ErCo2Si2 (I4/mmm): calculated and measured properties

Lattice constant a
- calculated, PBEsol: 3.808 Å
- lab: 3.874 Å (295 K, diffraction)

Lattice constant c
- calculated, PBEsol: 9.717 Å
- lab: 9.704 Å (295 K, diffraction)

Volume
- calculated, MACE-MPA-0 (machine-learned potential): 14.49 Å³/atom
- calculated, PBEsol: 14.09 Å³/atom
- calculated, r2SCAN: 14.15 Å³/atom
- lab: 14.56 Å³/atom (295 K, diffraction)